DFT results

Crystal & Symmetry & Theory & Remark & Volume [Å³/atom] & experimental value \\
\hline
ordered MoS0.25Se1.75 & P3m1 & PET-OMat-S+D3(BJ) (machine-learned potential) & - & 19.5 & - \\
Ba-Au compound BaAu5 & P6/mmm & MACE-MPA-0 (machine-learned potential) & - & 23.0 & volume 21.23 Å³/atom (diffraction) \\
NiZnO2 (nickel zinc oxide) & P1 & CHGNet 0.3.0 (machine-learned potential) & doubtful: it relaxed to a cell whose proportions differ from the given one's by over 8% & 11.6 & - \\
Pb3ZrTi2O9 & Cm & DFT (PBEsol) & - & 13.1 & - \\